- triclinic V5O12 [P1, No. 1]: DFT-HSE06 (remark: doubtful) calculated largest Eg near the Fermi energy 2.495 eV
- tetragonal CdHg2ZnTe4 [P-4m2, No. 115], Sb incorporated on the Cd sublattice (Sb_Cd), substitution level 1/4: DFT-HSE06 calculated largest Eg near the Fermi energy 0.546 eV, calculated occupied-unoccupied gap 0.000 eV
- Ruddlesden–Popper Ba3Sn2O7: DFT-HSE06 calculated largest Eg near the Fermi energy 3.538 eV, calculated occupied-unoccupied gap 3.538 eV
- trigonal In5Ga3Se8 [P3m1, No. 156], Si incorporated on the In sublattice (Si_In) (site 5 of 5), substitution level 1/15: DFT (LDA) calculated largest Eg near the Fermi energy 0.202 eV, calculated occupied-unoccupied gap 0.000 eV
- orthorhombic Sc3In2AlN6 [Pmm2, No. 25], neutral In vacancy (V_In) (site 1 of 2), calculated in a cell of 48 atoms: BEEF-vdW (remark: doubtful: the moment doesn't fit the electron count, so bands are partly filled on this k-mesh) calculated largest Eg near the Fermi energy 1.385 eV, calculated occupied-unoccupied gap 0.000 eV
- RbKAgP [P21/m], neutral K vacancy, 32-atom cell: DSH (remark: doubtful: the k-mesh, or the interpolation on it, may be too coarse) calculated largest Eg near the Fermi energy 1.555 eV
- triclinic MgMo3S4 [P-1, No. 2]: r²SCAN+D3(BJ) calculated largest Eg near the Fermi energy 1.311 eV, calculated occupied-unoccupied gap 1.311 eV
- cubic Mg3ZnO4 [P-43m, No. 215], neutral Zn on the Mg site (Zn_Mg), calculated in a cell of 32 atoms: DD-r²SCANH calculated largest Eg near the Fermi energy 5.675 eV, calculated occupied-unoccupied gap 5.675 eV
- pyrochlore-type lanthanum zirconate: TPSSh calculated largest Eg near the Fermi energy 5.030 eV, calculated occupied-unoccupied gap 5.030 eV
- anosovite-type tantalum(V) nitride: TASK calculated largest Eg near the Fermi energy 1.973 eV, calculated occupied-unoccupied gap 1.973 eV
- FrTl3I4 [Cmmm], neutral Tl vacancy (site 2 of 2), 32-atom cell: DFT-HSE06 calculated largest Eg near the Fermi energy 3.395 eV, calculated occupied-unoccupied gap 0.000 eV
- Cd6S4SeTe [R3], In substituting for Cd (next to 3 S and 1 Se), 1 in 12: DFT-HSE06 calculated largest Eg near the Fermi energy 0.990 eV, calculated occupied-unoccupied gap 0.000 eV
- trigonal thallium aluminum molybdate [P-3m1, No. 164]: DFT-HSE06 calculated largest Eg near the Fermi energy 5.278 eV, calculated occupied-unoccupied gap 5.278 eV
- cubic cadmium peroxide, N incorporated on the O sublattice (N_O), substitution level 1/16: DFT-HSE06 (remark: doubtful) calculated largest Eg near the Fermi energy 1.226 eV
- orthorhombic InAl4N5 [Imm2, No. 44], neutral N vacancy (V_N) (next to 2 Al and 2 In), calculated in a cell of 50 atoms: DFT-PBEsol calculated largest Eg near the Fermi energy 2.231 eV, calculated occupied-unoccupied gap 0.298 eV [experiment: Al0.8In0.2N (alloy, P63mc): band gap = 4.44 eV (film, in the basal plane, 300 K, spectroscopic ellipsometry)]
- rhombohedral Cs4CdNi3F12 [R-3m, No. 166]: B1WC calculated largest Eg near the Fermi energy 4.600 eV, calculated occupied-unoccupied gap 4.600 eV, highest spin magnetic moment among all atomic sites 1.745 μ_B
- triclinic LiMnPO5 [P-1, No. 2], neutral Mn on the Li site (Mn_Li), calculated in a cell of 32 atoms: DFT-HSE06 calculated largest Eg near the Fermi energy 2.311 eV, calculated occupied-unoccupied gap 2.311 eV, net μ_spin per cell 4 μ_B, highest spin magnetic moment among all atomic sites 4.241 μ_B
- tetragonal copper mercury iodide [P-42m, No. 111], neutral Hg on the I site (Hg_I), calculated in a cell of 28 atoms: DFT-PBEsol (remark: doubtful) calculated largest Eg near the Fermi energy 0.326 eV [experiment: Cu2HgI4 (I-42m): band gap = 1.96 eV (film, optical measurement)]
- triclinic In3Ga3AlAs7 [P1, No. 1]: HISS calculated largest Eg near the Fermi energy 1.257 eV, calculated occupied-unoccupied gap 1.257 eV
- MgCd3S3Se [P3m1]: DFT-HSE06 calculated largest Eg near the Fermi energy 2.035 eV, calculated occupied-unoccupied gap 2.035 eV
- chalcopyrite silver thiogallate [I-42d, No. 122], Nb incorporated on the Ga sublattice (Nb_Ga), substitution level 1/8: DFT-HSE06 (remark: doubtful) calculated largest Eg near the Fermi energy 0.923 eV [experiment: undoped AgGaS2 (I-42d): band gap = 2.73 eV]
- orthorhombic CsCuS [Cmcm, No. 63]: DFT-r2SCAN calculated largest Eg near the Fermi energy 1.779 eV, calculated occupied-unoccupied gap 1.779 eV
- triclinic In4P3Sb [P1, No. 1], Al incorporated on the In sublattice (Al_In) (site 1 of 8), substitution level 1/16: HISS calculated largest Eg near the Fermi energy 0.684 eV, calculated occupied-unoccupied gap 0.684 eV
- MgCdTe2 [R3m], Ag substituting for Mg (site 1 of 2), 1 in 8: DFT-HSE06 calculated largest Eg near the Fermi energy 1.958 eV, calculated occupied-unoccupied gap 0.000 eV
- CdI2-type hafnium disulfide: HSE06+D3(BJ) calculated largest Eg near the Fermi energy 1.551 eV, calculated occupied-unoccupied gap 1.551 eV [experiment: band gap = 2.01 eV (CdI2-type layered hexagonal, single crystal, 300 K, optical absorption)]
- 1T-titanium disulfide: LC-ωPBE+SOC calculated largest Eg near the Fermi energy 4.761 eV, calculated occupied-unoccupied gap 4.761 eV [experiment: optical gap = 0.7 eV (C6 (CdI2 type), 298 K, near-stoichiometric, slightly Ti-rich)]
- Pb3Sn3S4Se2 [P3m1], neutral Pb vacancy (site 1 of 3), 36-atom cell: DFT-HSE06 (remark: doubtful: the cells may differ in a second way, such as a distortion that only some of them made, so their differences needn't come from the stated change) calculated largest Eg near the Fermi energy 0.498 eV
- orthorhombic In2Ga3N5 [Imm2, No. 44], Cd incorporated on the Ga sublattice (Cd_Ga) (site 2 of 2), substitution level 1/9: DSH (remark: doubtful: the run may have ended in a false, metastable or unconverged electronic or spin state) calculated largest Eg near the Fermi energy 0.826 eV, calculated occupied-unoccupied gap 0.000 eV, net μ_spin per cell 0.500 μ_B, highest spin magnetic moment among all atomic sites 0.200 μ_B [experiment: In2Ga3N5 (alloy, P63mc): band gap = 2.05 eV (film, optical transmission)]
- monoclinic NiS6F2 [C2/m, No. 12]: DFT-HSE06 (remark: not the ground state) calculated largest Eg near the Fermi energy 2.320 eV, calculated occupied-unoccupied gap 2.320 eV, highest spin magnetic moment among all atomic sites 1.720 μ_B
- monoclinic Bi2S3O12 [C2/c, No. 15]: mBEEF calculated largest Eg near the Fermi energy 4.957 eV, calculated occupied-unoccupied gap 4.957 eV
- rhombohedral barium cyanamide: DFT-HSE06 calculated largest Eg near the Fermi energy 3.287 eV, calculated occupied-unoccupied gap 3.287 eV
- cubic Ba6ZrS8 [Fm-3m, No. 225]: DFT-HSE06 calculated largest Eg near the Fermi energy 3.163 eV, calculated occupied-unoccupied gap 3.163 eV